First-principles data

MACE-MPA-0 (machine-learned potential) predicts that Mn2SeTe (P3m1) (remark: not the ground state) has a lowest optical phonon frequency at Γ (imaginary shown as negative) of 38.94 cm^-1.
EAM (force field) predicts that CoAu7 (I4/mmm, No. 139) (remark: doubtful) has a Voigt–Reuss–Hill shear modulus of 35.00 GPa, an E_Hill of 98.44 GPa, a Poisson's ratio from the Hill-averaged bulk and shear moduli of 0.406, an isotropic aggregate V_P of 3.476 km s⁻¹, a transverse acoustic velocity v_T in polycrystalline form of 1.381 km s⁻¹ and a θ_D from elastic constants of 183.8 K.
DFT (PBEsol) predicts that Al5SiTe4 (I4/m) has a V/N of 22.7 Å^3/atom.
vdW-DF-cx predicts that NbHfB2 (Amm2) has a V/N of 12.0 Å^3/atom.
r2SCAN meta-GGA predicts that NbV3Mo2Si2 (Pmm2, No. 25) (uniaxially strained by +0.5% along [010]) has a unit cell dimension a of 4.785 Å, a b-axis length of 4.918 Å, a lattice constant c of 4.784 Å, a density of 7.284 g/cc, a mean distance to the closest neighbouring atom of 2.468 Å and a distance from molybdenum to the closest atom in its first coordination shell of 2.445 Å.
SCAN predicts that Ba2Bi2O5 (Ima2, No. 46) (remark: doubtful: it includes the strain energy of another functional's geometry) has a ΔE_f of -1.98 eV/atom.
r2SCAN meta-GGA gives Co3Ir2Si5 (C2/m, No. 12) a ⟨d⟩ from the Ir site to its 12 NNs of 2.601 Å.
HSE06 hybrid DFT gives MgSnZnSe3 (P3m1, No. 156) (remark: doubtful: it includes the strain energy of another functional's geometry) a ΔE_f of -0.74 eV/atom.
HSE06 hybrid DFT gives Ni7LiCu4 (Pmm2, No. 25) a calculated E_gap of 0.00 eV.
vdW-DF2 predicts that Mo3Hf2Ta3C8 (P2/m, No. 10) has a DOS within ~0.4 eV of E_F of 0.337 states/eV per atom.
DFT (PBEsol) gives chromium monocarbide (CrC) (Cmcm, No. 63) a V/N of 7.9 Å^3/atom.
In the lab, unstrained KTlO (C2/m) shows a volume of 23.41 Å³/atom (diffraction). HSE06 hybrid DFT gives KTlO (C2/m, No. 12) (uniaxially strained by +0.8% along [100]) a V/N of 24.1 Å^3/atom.
BEEF-vdW predicts that Fe3Cu (Cmcm, No. 63) (remark: doubtful: it includes the strain energy of another functional's geometry) has a ΔE_f of 0.16 eV/atom.
rev-vdW-DF2 gives CrMo2O8 (P-3m1, No. 164) (lattice fixed to that of WMo2O8) a spectral reflectance at 589 nm of 19.15 %, a refractive index at a wavelength of 589 nm of 2.485, an Im(ñ) at 589 nm of 0.386, a refractive index at a wavelength of 193 nm of 1.556 and an Im(ñ) at 193 nm of 1.100.
r²SCAN+D3(BJ)-ATM gives La2ScSn2 (Immm) a V/N of 30.4 Å^3/atom.
MS-PBEl predicts that KBi2NbO6 (C2/m) (remark: doubtful: it includes the strain energy of another functional's geometry) has a ΔE_f of -1.75 eV/atom.
PET-OMat-S (machine-learned potential) predicts that Co2Pd2Pt (I4mm, No. 107) has a lowest optical phonon frequency at Γ (imaginary shown as negative) of 80.19 cm^-1.
SCAN gives PtSe (R-3m, No. 166) a calculated E_gap of 0.00 eV.
PET-OMAD-S (machine-learned potential) gives BaSrHg2Sb2 (P-3m1, No. 164) (under an applied pressure of 2 GPa) a V/N of 29.1 Å^3/atom.
DFT (PBEsol) predicts that LaAu4Ge3 (P4/mmm, No. 123) has a ΔE_f of -0.39 eV/atom.
Experiment gives YTaN2O (alloy, Pnma) a band gap of 2.1 eV (diffuse reflectance). HSE06 hybrid DFT gives YTaN2O (Fmmm, No. 69) a calculated minimum vertical band gap of 1.939 eV and a harmonic average of the effective mass of holes over crystal directions of 0.360 m0.
PET-MAD-S 1.6 (machine-learned potential) gives AuIn (P2_1/m, No. 11) a V/N of 21.3 Å^3/atom.
Measurements on Y2SiO5 (C2/c) find a volume of 13.83 Å³/atom (diffraction). DFT (PBEsol) gives yttrium oxyorthosilicate (Y2SiO5) (Pnma, No. 62) a V/N of 14.8 Å^3/atom.
HSE06 hybrid DFT predicts that Zn7HgSe7Te (P3m1) (+2% uniaxial strain along [0001]) has a calculated E_gap of 0.94 eV.
DFT (PBEsol) gives Zr2PbP (P6_3/mmc, No. 194) (biaxially strained by -1% in the (10-10) plane) (remark: doubtful: the average over energy may be far from the value at the Fermi level itself, and can even change the other way) a DOS within ~0.2 eV of E_F of 0.690 states/eV per atom.
SCAN gives Ta2W3Ti2 (R-3m, No. 166) (lattice fixed to that of Ta2W3Mo2) a DOS within ~0.2 eV of E_F of 1.143 states/eV per atom.
r2SCAN meta-GGA predicts that SrLaPt2P2 (P-3m1, No. 164) (biaxially strained by +2% in the (0001) plane) (remark: doubtful) has an E_strain of 14.17 meV atom⁻¹.
PET-OMat-S (machine-learned potential) predicts that Ti2NbSb (Ama2) has a ΔE_f of -0.36 eV/atom.
r2SCAN meta-GGA predicts that Ti4GaSn (P-6m2) (-0.5% biaxial strain in the (0001) plane) has a (0001) out-of-plane strain of 0.221 %.
BEEF-vdW gives Pd2In3Bi (Fmm2, No. 42) a ΔE_f of -0.31 eV/atom.
r2SCAN meta-GGA predicts that HfZrNb2O8 (Cm) has a ΔE_f of -3.27 eV/atom.
PBE0@PBE predicts that Y4HfZr3O14 (R-3m, No. 166) (biaxially strained by +1.5% in the (0001) plane) has a calculated minimum vertical band gap of 5.480 eV.